| compound | space group | case | experimental value | method | result |
|---|---|---|---|---|---|
| CrRh$_{2}$In | I4/mmm | - | - | LDA | E$_{form}$ -0.12 eV atom⁻¹ |
| Cs2KHTe2O8 | C2/m | - | - | G0W0+BSE | E$_{b}$ (lowest direct exciton) 2.463 eV; energy of the lowest optically active exciton 5.036 eV; BSE refractive index at 589 nm 1.606 |
| Ni3FePt4 | P4/mmm | - | - | PBEsol | bulk modulus K 244 GPa |
| HfNb$_{3}$In$_{2}$ | P1 | -3% equibiaxial strain in (001) | - | optB88-vdW | N(E) within ~0.4 eV of E$_{F}$ 0.755 states/eV per atom |
| Hf$_{3}$Zr$_{3}$Ru$_{4}$Ir$_{2}$ | P4/mmm | - | - | HSE06 | E$_{form}$ -0.94 eV atom⁻¹ |
| Zr$_{2}$Ni$_{12}$Si$_{7}$ | P-3 | -3.6% equibiaxial strain in (11-20) | - | HSE06 | calculated energy gap 0.00 eV |
| Zr12Al5TlN6 | P-62m | - | - | r2SCAN | crystal density 6.323 g/cc; mean NN distance 2.446 Å; unit-cell edge length a 5.634 Å; cell parameter along the c axis 14.50 Å; average nearest-neighbor distance at the 12-coordinate Tl site 3.151 Å |
| DyCsSe$_{2}$ | R-3m | - | - | MACE-MPA-0 (machine-learned potential) | E$_{form}$ -1.74 eV atom⁻¹ |
| tetragonal TiIr | - | +0.8% uniaxial strain parallel to [110] | unstrained TiIr (P4/mmm): volume = 15.21 Å³/atom (diffraction) | r2SCAN | V/N 14.9 Å³/atom |
| P$_{13}$C$_{2}$ | R-3m | - | - | SCAN+rVV10 | V/N 17.4 Å³/atom |
| MgZn5S6 | C222 | -2% uniaxial strain along [001] | - | evGW0@PBEsol | calculated direct gap E$_{g}$,dir 3.697 eV; median of the optical transition energies 7.840 eV |
| Ca$_{3}$Mg | Cmcm | +0.75% uniaxial strain parallel to [001] | - | PET-OMat-S (machine-learned potential) | V/N 37.5 Å³/atom |